Task: estimate the DFT (LDA) result for tetragonal LaNiSi (space group I4₁md, No. 109) (-2% biaxial strain in the (001) plane).
Answer: strain along the (001) plane normal 2.063 %

Q: What does DFT-PBE give for Sr3FeWO7 (space group I4mm) (+1.8% shear strain between [001] and [110])?
A: The average nearest-neighbor distance is 2.100 angstrom, the minimum first-shell distance around O is 1.873 angstrom and the d_max from O to its first coordination shell is 2.048 angstrom.

Task: estimate the MACE-MPA-0 (machine-learned potential) result for orthorhombic MnGe₃S₂Se₂ (space group Imm2, No. 44) (+3% biaxial strain in the (001) plane).
Answer: elastic strain energy 17.23 meV per atom and average in-plane stress (σxx + σyy)/2 (tensile > 0) 4.164 GPa

Q: What does DFT-PBEsol give for θ-TaN (space group P-6m2) (-4.5% biaxial strain in the (0001) plane)?
A: The lattice constant a is 2.794 angstrom, the unit cell dimension c is 2.929 angstrom, the density is 16.34 g/cm³, the average nearest-neighbor distance is 2.179 angstrom, the minimum first-shell distance around Ta is 2.179 angstrom and the d_max from Ta to its first coordination shell is 2.179 angstrom.
As measured, unstrained TaN (P-6m2) has a = 2.94, c = 2.89 Å (single crystal, single-crystal XRD). As measured, unstrained TaN (phase not stated) has a density of 13.7 g/cm³ (bulk).

Q: What does DFT-HSE06 give for trigonal In₂Ga₂Se₃Te (space group P3m1, No. 156)?
A: The theoretical Eg (direct) is 0.656 eV.

Task: estimate the DFT-HSE06 result for trigonal In₃Ga₂AlAs₆ (space group P3m1, No. 156).
Answer: theoretical Eg 0.54 eV

Q: What does DFT (LDA) give for tetragonal TlAlBi₂ (space group P4/mmm, No. 123)?
A: The theoretical Eg is 0.00 eV.

Q: What does SCAN give for trigonal Ga₃ScAl₂N₆ (space group P31m, No. 157) (+1% biaxial strain in the (0001) plane, other dimensions held)?
A: The me* is 0.23 m_0.

Task: estimate the optB88-vdW result for rhombohedral Li₄TaBiNb₂O₁₂ (space group R3, No. 146) (-1.5% uniaxial strain along [0001]) (remark: doubtful: it includes the strain energy of another functional's geometry).
Answer: elastic strain energy 3.291 meV per atom

Task: estimate the DFT-PBE result for cubic GeTe (space group Fm-3m).
Answer: S-wave velocity of the polycrystalline material 2.602 km/s and elastic Debye temperature θD 284.3 K
Measurements on GeTe (R3m) find a Debye temperature of 166 K (calorimetric, low-temperature limit). Measurements on GeTe (rhombohedral, R3m) find a transverse speed of sound of 1.959 km/s (ceramic, 300 K, ultrasonic flaw detector).

Q: What does DFT-r2SCAN give for monoclinic VSO₃F (space group P2₁/c, No. 14)?
A: The net magnetic moment μ is 0.33 μB per atom.

Task: estimate the TPSS result for Pd2NiPtGe4 (space group Pm) (-2.4% biaxial strain in the (001) plane).
Answer: electronic DOS in a window of about ±0.2 eV centered on the Fermi energy 0.342 states/eV per atom

Q: What does GFN1-xTB (tight binding) give for trigonal In₃GaAl₂As₆ (space group P3m1, No. 156) (remark: without LO-TO splitting)?
A: The top zone-centre optical mode is 346 1/cm.

Task: estimate the DFT-PBEsol result for a 2D slab of Sn₂ZrTe₄Se₂.
Answer: electronic DOS in a window of about ±0.2 eV centered on the Fermi energy 0.271 states/eV per atom

Task: estimate the DFT-PBE result for cubic Al₃InN₄ (space group P4̄3m, No. 215) (at 4.5 GPa).
Answer: min. optical phonon freq. at Γ (imag. as negative) 192.9 1/cm

Task: estimate the DFT-PBE result for orthorhombic perovskite BaTiO₃ (+2.4% biaxial strain in the (100) plane, other dimensions held).
Answer: theoretical Eg (direct) 3.201 eV
When unstrained BaTiO3 (P4mm) is measured, the smallest direct gap is 3.05 eV (298 K, optical absorption).

Q: What does PBE+D3(BJ) give for orthorhombic PAsO₄ (space group Pnma, No. 62) (-1.6% biaxial strain in the (001) plane)?
A: The d_max from As to its first coordination shell is 1.836 angstrom and the strain along the (001) plane normal is 2.611 %.

Q: What does PBE+D3(BJ) give for TiPtSe2Te2 (space group P3m1) (+1.5% biaxial strain in the (0001) plane, other dimensions held)?
A: The average nearest-neighbor distance is 2.628 angstrom, the minimum first-shell distance around Ti is 2.579 angstrom and the d_max from Ti to its first coordination shell is 2.822 angstrom.

Task: estimate the DFT-PBEsol result for orthorhombic Y₄PdGe₈ (space group Pmm2, No. 25) (at 5 GPa).
Answer: lattice constant a 3.901 angstrom, b 3.987 angstrom, unit cell dimension c 15.91 angstrom, density 7.001 g/cm³, average nearest-neighbor distance 2.658 angstrom and mean radius of the first coordination shell around the yttrium site 2.971 angstrom

Task: estimate the rev-vdW-DF2 result for Sn2HfS5Se (space group P3m1).
Answer: mean atomic volume 23.3 Å3/atom

Q: What does MACE-MPA-0 (machine-learned potential) give for monoclinic CsLaNi₄As₄ (space group C2/m, No. 12)?
A: The formation energy from the elements is -0.49 eV per atom.

Q: What does PET-MAD-S 1.6 (machine-learned potential) give for monoclinic GaAl₂Sb₃ (space group Cm, No. 8)?
A: The formation energy from the elements is -0.25 eV per atom.

Q: What does DFT-PBEsol give for rhombohedral Au₂In₃Sn (space group R3m, No. 160) (+1.5% uniaxial strain along [1-100])?
A: The avg. transverse strain εT is -0.551 %.

Task: estimate the DFT-r2SCAN result for MgPbHfTiO6 (space group Amm2) (at 6 GPa).
Answer: density 7.099 g/cm³, average nearest-neighbor distance 1.975 angstrom and avg. NN distance at the Mg site (4 neighbors) 2.096 angstrom